Computed values

SrZnC$_2$O$_6$ [R-3], +0.75% biaxial strain in the (10-10) plane by HSE06 → computed lowest direct band-gap energy E$_{dir}$ 6.721 eV, strain energy 0.512 meV/atom, half-trace of the in-plane stress tensor (compression negative) 0.931 GPa
HgZn$_7$S$_4$Se$_4$ [P3m1] by MN12-SX → computed lowest direct band-gap energy E$_{dir}$ 1.188 eV
Rb$_3$SeF [Pm-3m] by r²SCAN+D3(BJ) → computed lowest direct band-gap energy E$_{dir}$ 2.689 eV
aluminum antimonide [P4$_2$/mnm], on the lattice of GaSb by HISS → computed lowest direct band-gap energy E$_{dir}$ 1.854 eV [measured: unstrained AlSb (F-43m): smallest direct gap 2.3 eV (300 K)]
cinnabar-type mercury telluride, +1.2% shear strain between [11-20] and [0001] by PBEsol+D3(BJ) → computed lowest direct band-gap energy E$_{dir}$ 0.631 eV [measured: unstrained HgTe (zincblende, F-43m): band gap 0.0 eV (298 K, zero-gap, direct)]
MgCd$_2$HgTe$_4$ [I-42m] by DD-RSH-CAM → computed lowest direct band-gap energy E$_{dir}$ 1.793 eV
GaB$_4$N$_3$P$_2$ [Imm2] by PBE0 → computed lowest direct band-gap energy E$_{dir}$ 2.522 eV
NiO$_2$F$_2$ [P-1], +2.4% uniaxial strain along [010] by HSE06 → computed lowest direct band-gap energy E$_{dir}$ 2.157 eV
Pb4S2SeTe [Cm] by TPSSh → computed lowest direct band-gap energy E$_{dir}$ 1.602 eV
Zn$_2$Sn$_2$S$_3$Se [R3m] by GW (G₀W₀@r²SCAN) → computed lowest direct band-gap energy E$_{dir}$ 1.078 eV
In$_2$PAs [P3m1] by GAM (remark: doubtful: the gap is so narrow that the bands may be crossed or inverted) → computed lowest direct band-gap energy E$_{dir}$ 0.030 eV
AcGaF$_6$ [R-3m], at 8 GPa by HSE06 → computed lowest direct band-gap energy E$_{dir}$ 9.041 eV
YAgSeS [P3m1] by BLYP → computed lowest direct band-gap energy E$_{dir}$ 1.748 eV
GeBi2Se4 [R-3m], at 0.5 GPa by r²SCAN+rVV10 → computed lowest direct band-gap energy E$_{dir}$ 0.604 eV
RbKCa$_2$As$_2$ [P4mm], on the lattice of RbKCa2P2 by DD-RSH-CAM → computed lowest direct band-gap energy E$_{dir}$ 2.768 eV
SrCa2P2 [P-3m1] by DSH → computed lowest direct band-gap energy E$_{dir}$ 3.168 eV
Cu$_2$InGaTe$_4$ [I-4] by HSE06 → computed lowest direct band-gap energy E$_{dir}$ 1.558 eV [measured: Cu2InGaTe4 (alloy, I-42d): band gap 1.27 eV (film, optical absorption)]
half-Heusler NbIrGe by TASK → computed lowest direct band-gap energy E$_{dir}$ 1.718 eV
FrInO$_2$ [I-42d], +2% uniaxial strain along [100], other dimensions held by DD-r²SCANH → computed lowest direct band-gap energy E$_{dir}$ 4.194 eV
TiSn$_3$S$_8$ [R-3m] by DD-r²SCANH → computed lowest direct band-gap energy E$_{dir}$ 1.589 eV
cubic rubidium telluride by PBEsol → computed lowest direct band-gap energy E$_{dir}$ 2.138 eV
CaCd$_2$Ga$_2$N$_4$ [Cm], on the lattice of CaMg2Ga2N4 by GW (G₀W₀@r²SCAN) → computed lowest direct band-gap energy E$_{dir}$ 1.541 eV
rock-salt lead selenide, -1% biaxial strain in the (110) plane by DD-r²SCANH+SOC (remark: doubtful: the gap is so narrow that the bands may be crossed or inverted) → computed lowest direct band-gap energy E$_{dir}$ 0.096 eV [measured: unstrained PbSe (rocksalt, Fm-3m): smallest direct gap 0.29 eV (300 K)]
Ge$_5$Si [P3m1] by r²SCAN0 (remark: doubtful: the run may have ended in a false, metastable or unconverged electronic or spin state) → computed lowest direct band-gap energy E$_{dir}$ 1.891 eV